| Compound | Symmetry | System | Functional | Remark | Result | measured |
|---|---|---|---|---|---|---|
| rhombohedral Ba3O8Ta2 | R-3m | - | r²SCAN | - | cell parameter a 6.074 angstrom; c-axis lattice parameter 21.34 angstrom | - |
| hexagonal GaGe5Mn6Zr | P-6m2 | Si incorporated on the Ge sublattice (site 4 of 4), substituted fraction x = 1/15 | r²SCAN | - | cell parameter a 5.087 angstrom; c-axis lattice parameter 8.200 angstrom; average distance from the dopant site to its 8 nearest neighbors 2.638 angstrom; per-atom volume change ΔV/V0 -0.456 % | - |
| Au3Cu | Cmmm | - | GGA-PBEsol | - | cell parameter a 4.067 angstrom; unit-cell edge length b 4.071 angstrom; c-axis lattice parameter 7.540 angstrom; density 17.41 g cm⁻³; ⟨dNN⟩ 2.709 angstrom; average distance from Cu to its 12 nearest neighbors 2.728 angstrom | - |
| monoclinic AsGa2In2P3 | Cm | Al incorporated on the In sublattice (next to 4 P), substituted fraction x = 1/8 | r²SCAN | - | cell parameter a 14.99 angstrom; unit-cell edge length b 4.023 angstrom; c-axis lattice parameter 6.968 angstrom; average distance from the dopant site to its 4 nearest neighbors 2.395 angstrom; per-atom volume change ΔV/V0 -1.489 % | - |
| Ti3Sn | Pm-3n | - | r²SCAN | - | cell parameter a 5.227 angstrom | - |
| orthorhombic CN2OSn2 | Pccn | Ge incorporated on the N sublattice, substituted fraction x = 1/16 | r²SCAN | - | cell parameter a 5.535 angstrom; unit-cell edge length b 13.62 angstrom; c-axis lattice parameter 5.742 angstrom; average distance from the dopant site to its nearest neighbor 1.893 angstrom; per-atom volume change ΔV/V0 5.416 % | - |
| Pb3O4 | Pbam | P substituting for Pb (site 1 of 2), 1 in 12 | r²SCAN | doubtful | cell parameter a 6.909 angstrom | - |
| Pd7Au | Fm-3m | Co substituting for Pd (next to 2 Au and 10 Pd), 1 in 28 | r²SCAN | - | cell parameter a 7.862 angstrom; average distance from the dopant site to its 12 nearest neighbors 2.743 angstrom; per-atom volume change ΔV/V0 -0.427 % | - |
| Fe2CoAl | Pmmm | Si substituting for Al, 1 in 8 | GGA-PBEsol | - | cell parameter a 2.809 angstrom; unit-cell edge length b 3.928 angstrom; c-axis lattice parameter 3.987 angstrom; average distance from the dopant site to its 8 nearest neighbors 2.382 angstrom; per-atom volume change ΔV/V0 -0.745 % | - |
| chalcopyrite copper gallium ditelluride | I-42d | - | r²SCAN | - | cell parameter a 6.031 angstrom; c-axis lattice parameter 12.02 angstrom | a = 5.99, c = 11.9 Å |
| CaHSBr | P63mc | - | HSE | - | cell parameter a 4.354 angstrom; c-axis lattice parameter 13.12 angstrom; density 2.360 g cm⁻³; ⟨dNN⟩ 2.118 angstrom; shortest interatomic distance d_min 1.340 angstrom | - |
| rhombohedral IrMo3RuW3 | R3 | Pt incorporated on the Ir sublattice, substituted fraction x = 1/4 | r²SCAN | - | cell parameter a 7.040 angstrom; c-axis lattice parameter 8.616 angstrom; average distance from the dopant site to its 12 nearest neighbors 2.801 angstrom; per-atom volume change ΔV/V0 0.205 % | - |
| orthorhombic CrFeIr2 | Pmm2 | - | r²SCAN | - | cell parameter a 2.654 angstrom; unit-cell edge length b 4.130 angstrom; c-axis lattice parameter 4.548 angstrom | - |
| tetragonal bismuth oxyselenide | I4/mmm | Sb incorporated on the Bi sublattice, substituted fraction x = 1/18 | HSE | - | cell parameter a 3.873 angstrom; c-axis lattice parameter 12.35 angstrom; average distance from the dopant site to its 4 nearest neighbors 2.101 angstrom; per-atom volume change ΔV/V0 0.663 % | - |
| tetragonal AgPd12Sn3 | P4/mmm | Pb incorporated on the Sn sublattice (site 1 of 2), substituted fraction x = 1/6 | r²SCAN | - | cell parameter a 4.021 angstrom; c-axis lattice parameter 15.83 angstrom; average distance from the dopant site to its 12 nearest neighbors 2.864 angstrom; per-atom volume change ΔV/V0 0.661 % | - |
| monoclinic MoS8TaW2 | Cm | P incorporated on the S sublattice (site 1 of 8), substituted fraction x = 1/32 | r²SCAN+D3(BJ) | - | cell parameter a 25.00 angstrom; unit-cell edge length b 3.218 angstrom; c-axis lattice parameter 5.574 angstrom; average distance from the dopant site to its 3 nearest neighbors 2.423 angstrom; per-atom volume change ΔV/V0 -0.264 % | - |
| orthorhombic AuRu2Y5 | Fmmm | Ag incorporated on the Au sublattice, substituted fraction x = 1/4 | r²SCAN | - | cell parameter a 10.77 angstrom; unit-cell edge length b 10.79 angstrom; c-axis lattice parameter 13.43 angstrom; average distance from the dopant site to its 10 nearest neighbors 3.288 angstrom; per-atom volume change ΔV/V0 0.463 % | - |
| trigonal Cl2HNa3 | P-3m1 | - | HSE | - | cell parameter a 3.845 angstrom; c-axis lattice parameter 9.410 angstrom; density 1.942 g cm⁻³; ⟨dNN⟩ 2.690 angstrom; average distance from Cl to its 6 nearest neighbors 2.781 angstrom | - |
| trigonal Ag5Cu4 | P31m | - | r²SCAN | - | cell parameter a 4.835 angstrom; c-axis lattice parameter 6.608 angstrom | - |
| 1T-TiTe2 | P-3m1 | Sn substituting for Te, 1 in 18 | r²SCAN+D3(BJ) | - | cell parameter a 3.771 angstrom; c-axis lattice parameter 6.485 angstrom; average distance from the dopant site to its 3 nearest neighbors 2.922 angstrom; per-atom volume change ΔV/V0 -1.452 % | - |
| α-iron disilicide | - | In incorporated on the Si sublattice, substituted fraction x = 1/16 | r²SCAN | - | cell parameter a 2.702 angstrom; c-axis lattice parameter 5.192 angstrom; average distance from the dopant site to its 5 nearest neighbors 2.550 angstrom; per-atom volume change ΔV/V0 3.297 % | - |
| tetragonal AuBaGe2In | I4mm | Sn incorporated on the Ge sublattice, substituted fraction x = 1/10 | r²SCAN | - | cell parameter a 4.809 angstrom; c-axis lattice parameter 10.83 angstrom; average distance from the dopant site to its 4 nearest neighbors 2.853 angstrom; per-atom volume change ΔV/V0 1.527 % | - |
| monoclinic Ca2NiSn2 | C2/m | As incorporated on the Sn sublattice (9-fold site), substituted fraction x = 1/12 | r²SCAN | - | cell parameter a 11.06 angstrom; unit-cell edge length b 4.527 angstrom; c-axis lattice parameter 10.92 angstrom; average distance from the dopant site to its nearest neighbor 2.458 angstrom; per-atom volume change ΔV/V0 -1.697 % | - |
| trigonal Ca3Ge2In4 | P31m | Pb incorporated on the In sublattice (12-fold site), substituted fraction x = 1/12 | r²SCAN | - | cell parameter a 7.657 angstrom; c-axis lattice parameter 4.546 angstrom; average distance from the dopant site to its 12 nearest neighbors 3.348 angstrom; per-atom volume change ΔV/V0 1.150 % | - |
| cubic hafnium dodecaboride | Fm-3m | C incorporated on the B sublattice, 2.08% C doping | r²SCAN | - | cell parameter a 7.374 angstrom; average distance from the dopant site to its 5 nearest neighbors 1.644 angstrom; per-atom volume change ΔV/V0 0.018 % | - |
| tetragonal CoPt14V | P4/mmm | - | r²SCAN | - | cell parameter a 5.497 angstrom; c-axis lattice parameter 7.915 angstrom | - |
| NiAlNO | P4/nmm | - | GGA-PBEsol | - | cell parameter a 3.545 angstrom; c-axis lattice parameter 6.634 angstrom; density 4.608 g cm⁻³; ⟨dNN⟩ 1.871 angstrom; shortest interatomic distance d_min 1.816 angstrom | - |
| TiSn2 | Fddd | - | r²SCAN | - | cell parameter a 5.713 angstrom; unit-cell edge length b 9.760 angstrom; c-axis lattice parameter 19.28 angstrom | - |
| D019 MoCo3 | P63/mmc | Cu substituting for Mo, 25% Cu | GGA-PBEsol | - | cell parameter a 5.029 angstrom; c-axis lattice parameter 4.029 angstrom; average distance from the dopant site to its 12 nearest neighbors 2.504 angstrom; per-atom volume change ΔV/V0 -0.444 % | - |
| Rb2GeBr2I2 | I4/mmm | - | HSE | - | cell parameter a 5.524 angstrom; c-axis lattice parameter 18.51 angstrom; density 3.864 g cm⁻³; ⟨dNN⟩ 3.107 angstrom; shortest interatomic distance d_min 2.762 angstrom | - |
| tetragonal Nb5Se4 | I4/m | Pt incorporated on the Nb sublattice (7-fold site), substituted fraction x = 1/15 | r²SCAN | - | cell parameter a 9.896 angstrom; c-axis lattice parameter 3.505 angstrom; average distance from the dopant site to its 7 nearest neighbors 2.795 angstrom; per-atom volume change ΔV/V0 0.622 % | - |
| Ta4NbV3C8 | Pmm2 | P substituting for C (site 4 of 6), 1 in 16 | r²SCAN | - | cell parameter a 3.140 angstrom; unit-cell edge length b 8.771 angstrom; c-axis lattice parameter 6.244 angstrom; average distance from the dopant site to its 6 nearest neighbors 2.378 angstrom; per-atom volume change ΔV/V0 3.212 % | - |